crystal	symmetry	case	theory	remark	volume [Å³ per atom]	measured
Ni<sub>4</sub>Pt	I4/mmm	-	DFT-PBEsol	-	11.5	-
Fe<sub>6</sub>In<sub>2</sub>SbSn	P-6m2	-	GAM	-	17.5	-
Ni2Ge	P-62m	-2% biaxial strain in the (0001) plane	PET-OMat-S (machine-learned potential)	-	12.0	-
HgMg<sub>3</sub>O<sub>7</sub>Zn<sub>3</sub>	R3m	-	SevenNet-0 (machine-learned potential)	-	13.1	-
NNbO<sub>2</sub>Sr	Ima2	pressure: 15 GPa	MACE-MPA-0+D3(BJ) (machine-learned potential)	-	12.4	-
HgSSe<sub>2</sub>Zn<sub>2</sub>	Cmc2<sub>1</sub>	-	SevenNet-l3i5 (machine-learned potential)	-	24.7	-
MgPd<sub>4</sub>Zn<sub>3</sub>	P4/mmm	-	DFT-PBEsol	-	14.1	-
GaS	Cmcm	-	r2SCAN+D3(BJ)	-	21.5	GaS (P63/mmc): volume = 21.57 Å³/atom (diffraction)
CoPtAl2	P21	+1.5% uniaxial strain along [100]	DFT-PBEsol	-	13.3	-
Hg<sub>3</sub>La<sub>3</sub>Sb<sub>4</sub>	I-43d	-	DFT-r2SCAN	-	29.0	-
HfPtS<sub>6</sub>Ti	Cm	-	r2SCAN+rVV10	-	20.4	-
AlAs<sub>5</sub>B<sub>2</sub>Ga<sub>2</sub>	Cm	biaxial ε<sub>∥</sub> = +1%, (010) plane	DFT-r2SCAN	-	19.2	-
H<sub>6</sub>MgSn	R-3	-	SevenNet-0 (machine-learned potential)	-	11.9	-
Na2CuF4	P21/c	+2.4% biaxial strain in the (010) plane	vdW-DF	-	13.7	unstrained Na2CuF4 (P21/c): volume = 12.26 Å³/atom (diffraction)
Al<sub>2</sub>PSb	I-42d	-	PET-OMat-S+D3(BJ) (machine-learned potential)	-	25.5	-
OP<sub>3</sub>Zr<sub>4</sub>	Cmmm	-	MS-PBEl	-	17.0	-
CuLa<sub>2</sub>N<sub>3</sub>	Immm	biaxial ε<sub>∥</sub> = -1.2%, (100) plane	DFT-HSE06	-	14.6	-
Y4CNS2	P2/m	-	DFT-HSE06	-	18.1	-
C<sub>4</sub>H<sub>6</sub>O<sub>2</sub>	Fdd2	pressure: 8 GPa	MACE-MPA-0+D3(BJ) (machine-learned potential)	doubtful: it relaxed to a cell whose proportions differ from the given one's by over 8%	7.3	-
C<sub>16</sub>H<sub>22</sub>Se<sub>8</sub>	P-1	-	rVV10	-	12.9	-
Pt<sub>2</sub>S<sub>7</sub>Se<sub>3</sub>Zr<sub>3</sub>	P3m1	-	HSE06+D3	-	22.1	-
F<sub>4</sub>Ge	C2/c	-	DFT (LDA)	-	12.4	F4Ge (I-43m): volume = 16.50 Å³/atom (diffraction)
PbGe10C3	Imm2	-	DFT-r2SCAN	-	19.7	-
MnNbTa	P3m1	-	MS1	-	15.4	-